How well do first-principles methods describe Na3BN2 (P21/c)?

Density
- calculated, DFT (r2SCAN): 2.19 g/cm³
- calculated, r²SCAN+rVV10: 2.22 g/cm³
- lab: 2.15 g/cm³ (monoclinic, X-ray density from lattice parameters)
- lab: 2.1 g/cm³ (monoclinic)

Volume
- calculated, DFT (PBEsol): 13.67 Å³/atom
- calculated, PET-OMat-S (machine-learned potential): 14.08 Å³/atom
- calculated, r²SCAN+rVV10: 13.44 Å³/atom
- calculated, DFT (r2SCAN): 13.59 Å³/atom
- lab: 13.87 Å³/atom (diffraction)